First-principles data

| Formula | Space group | System | Theory | Remark | Result | expt. |
|---|---|---|---|---|---|---|
| PbSi4C5 | P3m1 | - | DFT (PBEsol) | - | formation energy 0.24 eV per atom | - |
| In2GaP3 | C2221 | - | DFT (PBE) | - | reciprocal of the direction-averaged inverse hole effective mass 0.183 mₑ | - |
| Co6Pd | P-3m1 | - | MEAM (force field) | - | mean atomic volume 11.7 Å^3/atom | - |
| cubic perovskite sodium metaantimonate | - | - | MACE-MPA-0 (machine-learned potential) | without LO-TO splitting | ω_max(Γ) 716 1/cm | - |
| K3FeCo2F9 | P63/mmc | - | DFT (r2SCAN) | - | highest spin moment of any atom 3.910 μB | - |
| fluorite-type Al2Cu | Fm-3m | - | DFT (LDA) | - | mean atomic volume 15.2 Å^3/atom | Al2Cu (I4/mcm): volume = 14.96 Å³/atom (diffraction) |
| Au6SnGe | Pmm2 | -2.4% (001) biaxial strain | DFT (PBEsol) | - | mean atomic volume 17.7 Å^3/atom | - |
| GaAlAsSb | Pmm2 | - | MACE-MPA-0 (machine-learned potential) | - | mean atomic volume 26.5 Å^3/atom | - |
| copper dibromide | P-3m1 | - | DFT (LDA) | - | net magnetic moment μ 0.00 μB per atom | - |
| ScGe2SbSe5 | P3m1 | -0.75% (0001) biaxial strain | DFT (LDA) | - | theoretical minimum direct band gap 0.653 eV | - |
| MoAsF | R3m | +2.25% uniaxial strain along [1-100] | hybrid DFT (HSE06) | - | theoretical minimum direct band gap 2.143 eV | - |
| Zn2GeSiN4 | P21 | +1.5% (100) biaxial strain | DFT (PBE) | - | longest Ge bond length in the first coordination shell 1.886 Å; strain perpendicular to the (100) plane -0.886 % | - |
| VMo2N3 | P63/mmc | - | DFT (PBEsol) | - | volumetric mass density 8.463 g cm⁻³; average nearest-neighbor distance 2.102 Å; lattice parameter a 2.795 Å; lattice constant c 16.53 Å | - |
| Li2MnFeO4 | I-4m2 | - | DFT (PBEsol) | - | theoretical energy gap 0.00 eV | - |
| GaNbO4 | P21/c | - | DFT (PBEsol) | - | reciprocal of the direction-averaged inverse hole effective mass 1.500 mₑ | - |
| Sn2GeSiO8 | Pmmm | - | BLYP | - | formation energy -1.53 eV per atom | - |
| SrCdPCl | Pmm2 | in the CaCdPCl lattice | DFT (PBE) | - | elastic Debye temperature θD 219.2 K | - |
| Al2PAs | R3m | - | revTPSS | - | conduction-band effective mass 0.31 mₑ | - |
| PdAuSn8 | C222 | +1.5% biaxial strain in the (001) plane | DFT (PBEsol) | - | direction-averaged in-plane stress σip (positive for tension) 1.232 GPa | - |
| Mo2Se2TeS | - | sheet, +3% biaxial strain in its plane | CHGNet 0.3.0 (machine-learned potential) | - | minimum optical phonon frequency ω_min at the Γ point (imaginary modes negative) 43.85 1/cm | - |
| Li2Co3NbO8 | P63mc | -1.2% uniaxial strain along [11-20] | DFT (PBE) | - | energy relative to the unstrained structure 0.939 meV per atom; uniaxial stress (tension positive) -2.443 GPa | - |
| Nb2WMo2 | R-3m | -3% (0001) biaxial strain | DFT (r2SCAN) | - | DOS within ~0.2 eV of EF 0.489 states/eV per atom; direction-averaged in-plane stress σip (positive for tension) -8.975 GPa | - |
| Sr4Al2PN | Amm2 | - | MACE-MPA-0 (machine-learned potential) | without LO-TO splitting | ω_max(Γ) 335 1/cm | - |
| Ba2HfVO6 | P4/mmm | - | SevenNet-l3i5 (machine-learned potential) | - | minimum optical phonon frequency ω_min at the Γ point (imaginary modes negative) -174.8 1/cm | - |
| GaAlS3 | R-3c | - | DFT (PBEsol) | - | mean atomic volume 18.1 Å^3/atom | - |
| ScAs2S4I | P4/mmm | - | PET-MAD-S 1.6 (machine-learned potential) | - | minimum optical phonon frequency ω_min at the Γ point (imaginary modes negative) -42.63 1/cm | - |
| CdGeNAs | P3m1 | - | RPBE | - | theoretical energy gap 0.00 eV | - |
| magnesium aluminium oxide | Imma | - | SCAN | - | theoretical minimum direct band gap 5.535 eV | - |
| TiNiCoAl | P4mm | - | rSCAN | doubtful: it includes the strain energy of another functional's geometry | formation energy -0.53 eV per atom | - |
| Zr2Nb3CN4 | Immm | in the Ti2Nb3CN4 lattice | DFT (PBEsol) | - | DOS within ~0.2 eV of EF 0.362 states/eV per atom | - |
| MoSTe | R3m | +3.6% biaxial strain in the (0001) plane | PET-OMat-S+D3(BJ) (machine-learned potential) | - | minimum optical phonon frequency ω_min at the Γ point (imaginary modes negative) 165.4 1/cm | - |
| Ag2Bi | P6/mmm | - | DFT (r2SCAN) | - | mean atomic volume 22.3 Å^3/atom | - |